Computed values

We ran HSE06 on a two-dimensional crystal of S$_4$Se$_3$Si$_2$TeTi$_2$ (remark: doubtful: this k-mesh is coarse for a metal) and found that its work function is 5.1 eV.

We ran PBEsol on Al$_3$CoNi$_2$ (space group P4/mmm) (-1% (001) biaxial strain) and found that its net moment is 0.0 μB per atom.

When C$_5$Si$_4$Ta$_2$ (space group R-3m) is calculated with r²SCAN, the density of states within about 0.4 eV of the Fermi level is 0.166 states/eV per atom.

When NiTi$_2$ (space group Fm-3m) is calculated with SevenNet-l3i5 (machine-learned potential), the energy of formation is -0.1 eV per atom. As measured, NiTi2 (Fd-3m) has a formation enthalpy of -75.9 kJ/mol (solution calorimetry in liquid Al).